DFT results

## L12 Fe3Pt (Pm-3m), +1% biaxial strain in the (001) plane
DFT-r2SCAN results
lowest optical phonon frequency at Γ (imaginary shown as negative): 106.0 cm⁻¹

## Ni6MnSe8 (No. 225)
DFT-PBEsol results
total magnetic moment per atom: 0.19 Bohr magnetons per atom

## Na2YAuCl6 (Fm-3m)
WC results
directional harmonic mean hole mass ⟨1/mh*⟩⁻¹: 0.802 m_e

## Fe (No. 225)
DFT (LDA) results
remark: doubtful
mean atomic volume: 9.6 A^3/atom
lab value: Fe (Im-3m): volume 11.78 Å³/atom (diffraction)

## Ti2Mo2CN3 (No. 156)
rSCAN results
remark: doubtful
total magnetic moment per atom: 0.19 Bohr magnetons per atom

## TiMoNi2Si4 (No. 10)
DFT-r2SCAN results
remark: doubtful: it includes the strain energy of another functional's geometry
formation energy from the elements: -0.37 eV atom⁻¹

## RhCu2Al3 (No. 42)
MACE-MPA-0 (machine-learned potential) results
mean atomic volume: 14.1 A^3/atom

## TiMoN2 (No. 164)
PW91 results
Fermi velocity averaged over the Fermi surface: 3.611 10⁵ m/s